Computed values

Formula	Space group	Case	Theory	Mean atomic volume [Å3/atom]	measured
AuO2	No. 69	(001) plane strained biaxially by -1.5%	rev-vdW-DF2	16.3	-
Ti2NiAl5	No. 3	-	GGA-PBEsol	15.0	-
As8Te9	R-3m	-	PBE+D3(BJ)	26.1	-
GaAlP2	No. 160	-	r²SCAN	20.6	-
Zn4Hg2SeSTe4	No. 5	-	GGA-PBEsol	27.5	-
GeSi5N8	No. 82	(110) plane strained biaxially by +1%	GFN1-xTB (tight binding)	10.8	-
CaPb2	No. 194	(0001) plane strained biaxially by -1%	r²SCAN	31.8	-
rhombohedral GeTe	-	(10-10) plane strained biaxially by -1.6%	GGA-PBEsol	25.8	unstrained GeTe (Fm-3m): volume 27.16 Å³/atom (diffraction)